Calculated properties

- rhombohedral In in No. 166: r²SCAN+D3(BJ) electronic DOS in a window of about ±0.2 eV centered on the Fermi energy 0.385 states/eV per atom, mean Fermi speed 15.79 10⁵ m/s
- (110) tetragonal F2Mg surface, film thickness 9.8 Å: PBE0 calculated smallest valence-to-conduction band gap at the same k-point 8.844 eV [expt.: bulk F2Mg (P42/mnm): band gap 12.2 eV]
- epsilon-Ti2N in P42/mnm: PBE volume 12.4 Å3/atom [expt.: volume 12.37 Å³/atom (diffraction)]
- AsINi2, (11-20) film, film thickness ~8 Å, plane indexed on the ordered lattice, Cl replacing the outermost I atoms: PBE electronic DOS in a window of about ±0.2 eV centered on the Fermi energy 0.776 states/eV per atom
- (100) tetragonal O4TiV surface in No. 119, film thickness 7.5 Å: PBE E_vac − EF 4.65 eV
- monoclinic HfO8Si3 in No. 12, nitrogen substitutional on oxygen (N_O) (site 1 of 3), 12.5% N doping: HSE06@PBE (remark: doubtful) calculated largest gap near EF 2.965 eV
- rhombohedral Bi2SrZr in No. 166: PET-OMat-S (machine-learned potential) bulk elastic modulus 46 GPa
- (001) alpha-cristobalite-like CO2 surface, film thickness 9.9 Å: HSE06 calculated bandgap 7.68 eV
- monoclinic In5P3Sb2 in No. 8: PET-MAD-S 1.6 (machine-learned potential) volume 29.1 Å3/atom
- (110) rock-salt ClLi surface, film thickness 3.6 Å: SevenNet-l3i5 (machine-learned potential) E_surf 0.22 J m-2
- orthorhombic N2OSi2 in No. 36, neutral silicon monovacancy (V_Si), 30-atom supercell, elemental reference states: PBE formation enthalpy 12.57 eV
- rhombohedral C3Hf2NZr2 in No. 160, neutral carbon antisite on the nitrogen site (C_N), 32 atoms per supercell: PBEsol electronic DOS in a window of about ±0.4 eV centered on the Fermi energy 0.157 states/eV per atom
- Te2W, neutral tungsten antisite on the tellurium site (W_Te) in a sheet, 36 atoms per supercell: PBE E_vac − EF 3.90 eV
- tetragonal Pt2Si2Th in No. 129, neutral thorium antisite on the platinum site (Th_Pt) (4-fold site), 30 atoms per supercell: PBEsol electronic DOS in a window of about ±0.4 eV centered on the Fermi energy 0.391 states/eV per atom
- tetragonal As2BaMn2 in No. 139, neutral arsenic monovacancy (V_As), 25 atoms per supercell: PBEsol avg. 1NN radial relaxation around the defect (+ outward, − inward) -0.185 Å, maximum atomic displacement in the host lattice 0.190 Å
- half-Heusler LiMgP in No. 216, silicon substitutional on phosphorus (Si_P), substitution level 1/16: PBEsol substitutional energy 2.82 eV